1. Ca2AuO2I (R-3m), (10-10) in-plane biaxial strain of +0.75%: DFT (r2SCAN) mean atomic volume 21.8 Å^3/atom
2. MnFe2Si (Fm-3m), +1.5% biaxial strain in the (001) plane: DFT (PBEsol) electronic DOS in a window of about ±0.2 eV centered on the Fermi energy 0.878 states/eV per atom, Fermi-surface average of v_F 1.419 10⁵ m/s, spin polarization near the Fermi level 95.84 %, largest atomic spin magnetic moment 2.343 Bohr magnetons, E_strained − E_unstrained 0.490 meV atom⁻¹, average of the two in-plane principal stresses (tension taken as positive) 2.188 GPa
3. Ba2IrNiZn6 (R-3m), under uniaxial strain of -2% in the [1-100] direction: PBEsol+DMFT highest long-lived on-site d-electron moment in the paramagnetic (PM) phase 0.000 Bohr magnetons, maximum short-time (τ = 0) d-shell moment 0.865 Bohr magnetons, effective mass enhancement 1.026
4. Cu2CdSiS3Se (Cm): vdW-DF3-opt1 m_h* (harmonic average over directions) 0.401 m_0
5. Ga4AlBAs4Sb2 (Cm): DFT (r2SCAN) m_h* (harmonic average over directions) 0.132 m_0
6. 10H-ZnS: DFT (r2SCAN) mean atomic volume 19.5 Å^3/atom; vs experiment: volume 19.76 Å³/atom (10-layer polytype, diffraction)
7. Co3CuNi2 (P3m1): MACE-MPA-0 (machine-learned potential) C44 80.02 GPa, Poisson's ratio (Voigt–Reuss–Hill average) 0.292, longitudinal sound speed in the polycrystalline material 6.022 km/s, polycrystalline transverse sound velocity 3.263 km/s, θ_D^el 486.1 K
8. C9H11ClN2O (P-1), at 1.5 GPa: r2SCAN+D3(BJ) (remark: doubtful: the cell may not be fully relaxed) conduction-band effective mass 4.85 m_0
9. MnRh2Pt6 (C2/m): HISS (remark: not the ground state) calculated band gap 0.00 eV
10. BaSrRhH5 (Imm2), under uniaxial strain of -1.2% in the [100] direction: vdW-DF-cx E_strained − E_unstrained 0.323 meV atom⁻¹, uniaxial stress (tension positive) -0.605 GPa
11. Sc2FeRu3C2P2 (Cm), +1.6% equibiaxial strain in (100), other strain components zero: vdW-DF2 electronic DOS in a window of about ±0.2 eV centered on the Fermi energy 0.427 states/eV per atom
12. orthorhombic FeB4, under uniaxial strain of +2% in the [010] direction: WC electronic DOS in a window of about ±0.2 eV centered on the Fermi energy 0.350 states/eV per atom
13. CdHg2SSe2 (Imm2): hybrid DFT (HSE06) calculated band gap 0.48 eV
14. SrCaMg4O6 (C2/m), +1.5% biaxial strain in the (001) plane: MS2 calculated smallest direct gap 3.573 eV
15. ordered Zn0.75Hg0.25Se (Cm): DFT (r2SCAN) mean atomic volume 24.3 Å^3/atom
16. Au3AsSeS2 (Cm): rev-vdW-DF2 formation enthalpy 0.01 eV atom⁻¹